Simulation summary

Task: estimate the MACE-MPA-0 (machine-learned potential) result for Co3CuAl2 in P3m1 (at 1.5 GPa).
Answer: average volume per atom 11.9 A^3/atom

Q: What does r²SCAN+D3(BJ) give for C4HN5 in P21/c (+0.8% biaxial strain in the (010) plane)?
A: The a is 6.029 angstrom, the unit-cell edge length b is 10.82 angstrom, the c lattice constant is 7.574 angstrom, the crystallographic density Dx is 1.605 g/cm^3, the average nearest-neighbor distance is 1.196 angstrom and the shortest N–neighbor distance in the first coordination shell is 1.022 angstrom.
As measured, C4HN5 (P21/c) has a = 6.016, b = 11.217, c = 7.562 Å (single crystal, 200 K, single-crystal X-ray diffraction, on the paper's own axes).

Task: estimate the HSE result for Sn4Ge5Si5 in R3m ((0001) biaxial strain, ε = +2%).
Answer: computed bandgap energy 0.00 eV

Q: What does GGA-PBEsol give for Co2AlSn in I4/mmm?
A: The crystallographic density Dx is 8.354 g/cm^3, the average nearest-neighbor distance is 2.522 angstrom, the a is 8.411 angstrom and the c lattice constant is 5.925 angstrom.